Calculated properties

K$_{2}$TiRuC$_{6}$ [Fm$\bar{3}$m] | BLYP | N(E) within ~0.2 eV of E$_{F}$ 0.529 states/eV per atom
HfZrV10 [C2/m], +0.8% biaxial strain in the (001) plane | TM | N(E) within ~0.4 eV of E$_{F}$ 1.630 states/eV per atom
LaTiPt$_{2}$Al [I$\bar{4}$m2] | hybrid DFT (HSE06) (remark: doubtful: it includes the strain energy of another functional's geometry) | formation energy per atom -1.12 eV/atom
Nb2VCN2 [Cm] | hybrid DFT (HSE06) (remark: doubtful: it includes the strain energy of another functional's geometry) | formation energy per atom -0.90 eV/atom
ordered AgIn$_{2.5}$Al$_{0.5}$ [I4/mmm] | hybrid DFT (HSE06) | N(E) within ~0.2 eV of E$_{F}$ 0.421 states/eV per atom
Ca$_{2}$CuZn$_{3}$ [R$\bar{3}$m] | MACE-MPA-0 (machine-learned potential) | modulus of rigidity (Hill average) 24.76 GPa | E$_{Hill}$ 63.98 GPa | c$_{11}$ 82.56 GPa | c$_{12}$ 34.29 GPa | c$_{13}$ 34.88 GPa | c$_{33}$ 88.03 GPa
Al$_{3}$AsSb$_{2}$ [I$\bar{4}$m2], ε_[001] = -3%, uniaxial | PET-OMat-S+D3(BJ) (machine-learned potential) | E(ε) − E(0) 4.337 meV/atom | σ (uniaxial, tension positive) -1.604 GPa
Bi4As2Se3O [Cm] | DFT (r2SCAN) | effective mass of electrons 0.24 m_e
ordered Rb$_{0.5}$Na$_{0.5}$MgAs [P4mm] | DFT-PBEsol | lowest zone-center optical phonon frequency (negative if imaginary) 76.88 1/cm
wurtzite AlN [P63mc] | DFT-PBEsol | volume 10.5 Å^3/atom; vs measured: volume 10.43 Å³/atom (diffraction)
VPbO$_{2}$ [R$\bar{3}$m] | r2SCAN+rVV10 | N(E) within ~0.2 eV of E$_{F}$ 0.503 states/eV per atom | average band velocity magnitude at E$_{F}$ 3.073 10⁵ m/s | spin polarisation of the electronic states near the Fermi level 85.29 % | largest atomic spin magnetic moment 1.577 μB
BaMgAu2Si2 [P-3m1] | MACE-MPA-0 (machine-learned potential) | K$_{0}$ 67 GPa
Mg2InBi [P4/mmm] | optPBE-vdW | volume 25.8 Å^3/atom
ordered Mg$_{0.4}$Cd$_{0.6}$Se [R$\bar{3}$m] | DFT (r2SCAN) | volume 22.0 Å^3/atom
ZrGeO$_{4}$ [I4$_{1}$md] | GW (G0W0@HSE06) | calculated minimum direct band gap 4.495 eV
SnSi2 [P3m1], +3.6% biaxial strain in the (0001) plane | DFT (r2SCAN) (remark: doubtful: the gap is so narrow that the bands may be crossed or inverted) | calculated E$_{g}$ 0.03 eV
BeMg$_{3}$S$_{2}$Se$_{2}$ [R3m] | DFT (r2SCAN) | volume 22.2 Å^3/atom
Cs2Rb2Au2HCl [P2/m] | LMBJ | directionally averaged hole effective mass (harmonic mean) 1.268 m_e
Sr$_{2}$BiI [R$\bar{3}$m] | DFT-PBEsol | K$_{0}$ 23 GPa
Pt [Fm$\bar{3}$m], ε_[111] = +2%, uniaxial | DFT (r2SCAN) | calculated E$_{g}$ 0.00 eV; vs measured: unstrained Pt (Fm-3m): band gap 0 eV (a metal, no gap)
Zr2V3Mn [R-3m] | DFT-PBEsol | volume 15.4 Å^3/atom
2-MnP$_{4}$ [P$\bar{1}$], +1% equibiaxial strain in (010) | DFT-PBEsol | lowest zone-center optical phonon frequency (negative if imaginary) 160.8 1/cm
Ni2AuAl [P4/mmm], on the lattice of Ni2AuGa | OFR2 | average band velocity magnitude at E$_{F}$ 2.589 10⁵ m/s | largest atomic spin magnetic moment 0.000 μB
Sc4Bi2AsTe [Cmmm] | r2SCAN+SOC | N(E) within ~0.4 eV of E$_{F}$ 0.404 states/eV per atom | mixing enthalpy with respect to Cmmm Sc$_{4}$Bi$_{3}$Te and Cmmm Sc$_{4}$As$_{3}$Te 13.18 meV/atom